Computed values

GaAl7N8 in Cm, Mg on Al's site / the study of a defect (r2SCAN, against HSE06's band edges, with one trapped carrier's self-interaction removed) / defect formation energy at mid-gap under the most favorable growth conditions: 0.53 eV
wurtzite ZnO in P63mc, interstitial Au / the study of a defect (r2SCAN, against HSE06's band edges) / defect formation energy at mid-gap under the most favorable growth conditions: 3.78 eV / interstitial formation energy at mid-gap (elemental reference): 3.78 eV
monoclinic O6Ti2W in No. 14 / r2SCAN+U / incompressibility: 229 GPa
rhombohedral Cu3ScSe3 in No. 148 / r²SCAN / incompressibility: 71 GPa
cubic Al2Hf6N in No. 225, dilute solid solution of niobium / r²SCAN / enthalpy of dissolution per Nb atom: -0.10 eV / enthalpy of dissolution per Nb atom at saturation: -0.02 eV / change in crystal volume on incorporating a single niobium impurity: 3.9 Å³
X2-Y2SiO5 in C2/c / r²SCAN / volume: 13 A^3/atom [measured: volume 13.83 Å³/atom (diffraction)]
triclinic As8CuGe7Te20 in No. 1 / r2SCAN+rVV10 / total magnetic moment per atom: 0.0 Bohr magnetons per atom
Sc8SnSi7O28 in P1, no spin / r2SCAN0 / ΔHf: -3.4 eV per atom
La12Bi3NbO28 in C2/m / r2SCANh / computed band gap Eg: 3.0 eV
tetragonal B2Co2Hf in No. 139 / r²SCAN / total magnetic moment per atom: 0.0 Bohr magnetons per atom
cubic Ge3Y4 in No. 220, (310) facet / r²SCAN / surface energy per unit area: 1.3 J/m²
monoclinic AgCdGaTe3 in No. 8 / r2SCAN+rVV10 / volume: 32 A^3/atom
cubic perovskite O3PaRb, (310) facet / r²SCAN / surface energy per unit area: 1.0 J/m²
hexagonal Sb3Sc3Zr2 in No. 193, (10-12) facet / r²SCAN / WF: 3.6 eV
Ba24Sr7PrO32 in R3m / r2SCAN0 / volume: 20 A^3/atom
orthorhombic CuSc3 in No. 62 / r2SCAN+rVV10 / density: 3.98 g/cm3 / E_hull (compound itself excluded from the hull): 20 meV/atom / cohesive energy (E_coh): 4.32 eV per atom / DOS at EF: 0.37 per eV per atom
monoclinic MgTe3Zn2 in No. 9 / r²SCAN / ΔHf: -0.7 eV per atom
Cu3NbSe2S2 in Cmm2 / r²SCAN / shear modulus μ: 26 GPa / modulus of elasticity: 65 GPa
rhombohedral CdCs2Pd2 in No. 166 / r2SCAN+rVV10 / ΔHf: -0.2 eV per atom
monoclinic ordered Hf0.5Ti2.5N2 in No. 12 / r2SCAN+rVV10 / ΔHf: -1.7 eV per atom
tetragonal Ca7O24SnTi8 in No. 119, (114) facet / r²SCAN / surface energy per unit area: 1.1 J/m²
hexagonal BiGe17N18Zr36 in No. 187 / r²SCAN / density: 7.19 g/cm3 / E_hull (compound itself excluded from the hull): 150 meV/atom / cohesive energy (E_coh): 6.25 eV per atom / DOS at EF: 0.38 per eV per atom
orthorhombic As3Ba3Ga in No. 64 / r2SCAN+rVV10 / ΔHf: -1.2 eV per atom
Sr2HoIrO6 in C2/m / r²SCAN (remark: 4f moments left out) / total magnetic moment per atom: 0.2 Bohr magnetons per atom
olivine MgNiO4Si / r2SCAN+U / incompressibility: 149 GPa
orthorhombic Ca2Cu6Ge6Tm in No. 69, (113) facet / r²SCAN / surface energy per unit area: 1.1 J/m²
rhombohedral Al4CoFe9 in No. 166, (11-20) facet, slab: large / RPBE / energy of oxygen adsorption with the revised Perdew–Burke–Ernzerhof (RPBE) functional: -0.828 eV
rhombohedral Bi2SnTe4 in No. 166 / HSE06+D3 / volume: 32 A^3/atom
Ni32B23S in Pm, no spin / r²SCAN / ΔHf: -0.3 eV per atom
cubic AsPtS in No. 198 / r²SCAN / density: 9.35 g/cm3 / E_hull (compound itself excluded from the hull): 72 meV/atom / cohesive energy (E_coh): 4.28 eV per atom / DOS at EF: 0.54 per eV per atom
Ca6ZrSe8 in Fm-3m / r2SCAN+rVV10 / total magnetic moment per atom: 0.0 Bohr magnetons per atom
triclinic As10Cl8Mn7O18 in No. 2 / r2SCAN+U+rVV10 (remark: the magnetic order is undecided) / highest magnetic moment on any atom: 4.27 μB